* TiMoAgCu2 in I4mm: rev-vdW-DF2 volume 14.6 Å3/atom
* Mn9Zn2CuO16 in No. 5: DFT (r2SCAN) maximum spin magnetic moment on a single atom 4.400 Bohr magnetons
* ordered ZnGe0.5Si0.5N2 in No. 7: PET-OMat-S (machine-learned potential) bulk elastic modulus 176 GPa
* Ga2Bi2As3Br3, 2D sheet: HSE06@PBE computed direct band gap 1.309 eV
* Ga12NiDy2 in No. 125: DFT (PBE) volume 18.5 Å3/atom
* RuZr2N3 in No. 164: WC computed energy gap 0.00 eV
* InScYN3 in No. 156: DFT (r2SCAN) (remark: doubtful: it includes the strain energy of another functional's geometry) formation energy from the elements -1.32 eV per atom
* Co6ZrGe3Si3 in No. 187: SevenNet-l3i5 (machine-learned potential) bulk elastic modulus 183 GPa
* ordered HgS0.5Se0.5 in No. 156, (0001)-plane biaxial strain: -2.4%: DFT (PBE) out-of-plane strain ε_⊥ for the (0001) orientation 2.016 %
* SnHfO4 in No. 65, (001)-plane biaxial strain: -0.75%: HSE06@PBE computed energy gap 4.25 eV
* ordered Cd0.5Hg0.5S0.5Se0.5 in No. 160, -0.5% uniaxial strain parallel to [0001]: Stillinger-Weber (force field) lowest optical-branch frequency at the BZ center (negative for an imaginary mode) 64.80 cm^-1
* ordered NiSi0.75Ge0.25 in No. 6, +3% uniaxial strain parallel to [100]: LAK computed energy gap 0.00 eV
* ZnGeN2 in No. 160, +2% uniaxial strain parallel to [0001]: DFT (PBEsol) lattice parameter along the a axis 3.171 Å, lattice constant c 16.07 Å, calculated density 5.909 g/cm3, ⟨d_NN⟩ 1.878 Å, distance from zinc to the closest atom in its first coordination shell 1.965 Å, longest Zn bond length in the first coordination shell 2.120 Å
* GeC, sheet, +0.8% uniaxial strain along a shortest lattice vector: HSEsol ionization potential 5.36 eV
* CrPtO2 in No. 12, +3% uniaxial strain parallel to [001]: DFT (PBE) net magnetization 0.00 μB/atom
* Al2NP in No. 156: DFT (r2SCAN) volume 14.9 Å3/atom
* Sn5Ge3Pb4 in P3m1: MACE-MPA-0 (machine-learned potential) lowest optical-branch frequency at the BZ center (negative for an imaginary mode) 14.71 cm^-1
* YCd in Pm-3m, on the lattice of YZn: DFT (PBEsol) mean carrier speed at the Fermi energy 2.550 10⁵ m/s
* TaNbP2 in P3m1: DFT (PBE) density of states within about 0.4 eV of the Fermi energy 0.586 states/eV per atom
* PdPtFeMn in No. 47: DFT (PBEsol) density of states within about 0.4 eV of the Fermi energy 0.822 states/eV per atom, maximum spin magnetic moment on a single atom 3.414 Bohr magnetons
* zinc blende ZnS in No. 216, (001)-plane biaxial strain: -3.6%: DFT-LDA lowest optical-branch frequency at the BZ center (negative for an imaginary mode) 304.5 cm^-1
* MgIn2H8 in P-3m1: r2SCAN+rVV10 m_e* 0.58 mₑ
* pyrochlore Nb2Hg2O7, (001)-plane biaxial strain: +1%, cell clamped out of plane: DFT (PBEsol) lowest optical-branch frequency at the BZ center (negative for an imaginary mode) -120.5 cm^-1
* B2 AlIr: DFT (r2SCAN) volume 13.4 Å3/atom
* HfP2S6 in Fdd2, +0.5% biaxial strain in the (001) plane: DFT (r2SCAN) longest S bond length in the first coordination shell 2.032 Å, out-of-plane strain ε_⊥ for the (001) orientation -0.174 %
* CrZrN2 in No. 164: DFT (PBEsol) (remark: not the ground state) elastic tensor component C12 93.94 GPa, elastic tensor component C13 175.6 GPa, elastic tensor component C33 587.0 GPa, elastic tensor component C44 160.0 GPa, maximum spin magnetic moment on a single atom 1.934 Bohr magnetons, Poisson's ratio (Voigt–Reuss–Hill average) 0.241
* MoSeTe in No. 160, (0001)-plane biaxial strain: -1.2%: HSE06@PBE computed direct band gap 1.887 eV
* tetrataenite (FeNi), at 6 gigapascals: WC net magnetization 1.52 μB/atom; vs lab value: Fe0.5Ni0.5 (alloy, Fm-3m) at ambient pressure: saturation moment per atom 1.65 μB (magnetisation)
* Ni6PtFe in No. 123, +2% uniaxial strain parallel to [110]: MACE-MPA-0 (machine-learned potential) total energy per atom referenced to zero strain 3.491 meV per atom, uniaxial stress (+ tensile, − compressive) 4.595 GPa
* VOF3 in No. 30, (100)-plane biaxial strain: -0.75%: PBE+D3(BJ) lattice parameter along the a axis 4.885 Å, unit cell dimension b 4.888 Å, lattice constant c 11.41 Å, calculated density 3.023 g/cm3, ⟨d_NN⟩ 1.777 Å, distance from fluorine to the closest atom in its first coordination shell 1.720 Å; vs lab value: unstrained VOF3 (phase not stated): density 2.459 g/cm³ (293 K, pycnometry)
* NiCu3Al4 in P4/mmm, +1.5% biaxial strain in the (110) plane, other dimensions held: DFT (PBE) density of states within about 0.2 eV of the Fermi energy 0.246 states/eV per atom
* ordered Mg0.5Zn0.5Se in No. 8, +2.4% [001] uniaxial strain, lateral dimensions fixed: PET-OMat-S (machine-learned potential) total energy per atom referenced to zero strain 3.473 meV per atom, uniaxial stress (+ tensile, − compressive) 1.811 GPa